Benchmark for Cs3Y2I9 (P63/mmc)

Volume. Calculations give 45.55 Å³/atom with r2SCAN+rVV10 and 48.37 Å³/atom with r2SCAN. In the lab it is 46.51 Å³/atom (diffraction).